First-principles data

Crystal, Space group, System, experiment, Theory, Remark, Result
NbPt2S8Sn, C2/m, -, -, r2SCAN+rVV10, -, mean density of states in a window of roughly ±0.4 eV centred on EF 0.196 states/eV per atom
Fe7Ge6Zr4, Im-3m, "+4.5% biaxial strain in the (001) plane, other dimensions held", -, DFT-PBEsol, doubtful, mean density of states in a window of roughly ±0.4 eV centred on EF 0.854 states/eV per atom; electron spin polarization in an energy window around EF -28.16 %; highest spin magnetic moment among all atomic sites 1.619 μ_B; E_strain 62.72 meV atom⁻¹; average of the two in-plane principal stresses (tension taken as positive) 14.25 GPa
Ca3Fe2O9Ru, P4/mmm, -, -, vdW-DF-cx, -, mean density of states in a window of roughly ±0.4 eV centred on EF 0.402 states/eV per atom; electron spin polarization in an energy window around EF -18.14 %; highest spin magnetic moment among all atomic sites 2.728 μ_B
HfS8VZr2, C222, -, -, PBEsol+SOC, -, mean density of states in a window of roughly ±0.4 eV centred on EF 0.377 states/eV per atom; highest spin magnetic moment among all atomic sites 1.018 μ_B; max. abs. orbital moment on a single atom 0.035 μ_B
L10-ordered FePt, -, -, "ordered moment 2.8 μB (for Fe, by neutron diffraction, on a bulk sample)", DFT-PBEsol, not the ground state, mean density of states in a window of roughly ±0.4 eV centred on EF 1.185 states/eV per atom; highest spin magnetic moment among all atomic sites 2.819 μ_B
hexagonal Mg2Ni, P6222, -, -, DFT (r2SCAN), -, mean density of states in a window of roughly ±0.4 eV centred on EF 0.474 states/eV per atom
Bi2GaMgMn4Pd8, C2/m, -, -, HISS, -, mean density of states in a window of roughly ±0.4 eV centred on EF 0.253 states/eV per atom; electron spin polarization in an energy window around EF -6.10 %; highest spin magnetic moment among all atomic sites 4.582 μ_B
GaMgPd4Zn2, Cmmm, -, -, DFT (r2SCAN), -, mean density of states in a window of roughly ±0.4 eV centred on EF 0.299 states/eV per atom
ordered Ta2.5Nb0.5S4, Pm, at 4.5 GPa, -, mBEEF, -, mean density of states in a window of roughly ±0.4 eV centred on EF 0.373 states/eV per atom
TaSe5, Cmcm, "+1% biaxial strain in the (100) plane, other dimensions held", -, rVV10, -, mean density of states in a window of roughly ±0.4 eV centred on EF 0.401 states/eV per atom; E_strain 1.084 meV atom⁻¹; average of the two in-plane principal stresses (tension taken as positive) 0.656 GPa
CoS (cobalt(II) sulfide), P6_3/mmc, -, -, DFT (LDA), -, mean density of states in a window of roughly ±0.4 eV centred on EF 0.957 states/eV per atom
YGa3, Pm-3m, -, -, r2SCAN+SOC, -, mean density of states in a window of roughly ±0.4 eV centred on EF 0.370 states/eV per atom
Cu4In3Ni4Pd, P3m1, at 6 GPa, -, DFT (r2SCAN), -, mean density of states in a window of roughly ±0.4 eV centred on EF 0.488 states/eV per atom
ordered TiRhAs0.75P0.25, Pm, -, -, HISS, -, mean density of states in a window of roughly ±0.4 eV centred on EF 0.185 states/eV per atom
Nb6Cr5Ni, Immm, -, -, DFT-PBEsol, -, mean density of states in a window of roughly ±0.4 eV centred on EF 0.945 states/eV per atom
AlCu9IrNi, P3m1, -, -, hybrid DFT (HSE06), -, mean density of states in a window of roughly ±0.4 eV centred on EF 0.316 states/eV per atom